First-principles data

[r2SCAN+U] CaV3O7 (Pnma): volume per atom = 13 Å^3/atom; vs experiment: volume 13.02 Å³/atom (262 K, diffraction)
[the Wannier-Mott model (on r2SCAN's masses and permittivity)] sodium zinc antimonide (NaZnSb) (Pnma): Wannier-Mott exciton radius = 56.3 Å, excitonic binding energy EB from the Mott–Wannier model = 0.010 eV
[r2SCAN+rVV10] antifluorite lithium selenide: magnetization M = 0.0 μB per atom
[GGA-PBE] Zr3In (Pm-3m): calculated bandgap energy = 0.0 eV
[HSE] Cu3TaPdTe4 (P-43m): calculated direct band gap = 1.80 eV
[HSE] cesium hexachloroplumbate(IV) (Cs2PbCl6) (Fm-3m): calculated direct band gap = 2.42 eV
[HSE] Rb2Sn2O3 (R-3m): calculated direct band gap = 1.79 eV, bandgap calculated with spin–orbit coupling (SOC) = 1.69 eV, crystallographic density Dx = 4.58 g/cm^3, E_compound − E_competing phases = -57 meV/atom
[r2SCAN+rVV10] Cs2Au3Zn3 (P3m1): volume per atom = 28 Å^3/atom
[r²SCAN] Ca3Al4Si4 (Immm): volume per atom = 20 Å^3/atom
[r²SCAN] Fe3PtN (Pm-3m): calculated bandgap energy = 0.0 eV
[r²SCAN] LiMgSCl (Pmn21): static dielectric constant = 6
[r2SCAN, for the best-conducting or the mean polarisation] Mg2AlSi3 (P4/mmm), wavelength: 310, thickness: 10: lowest plasmon energy (best-conducting or mean polarization) = 16.55 eV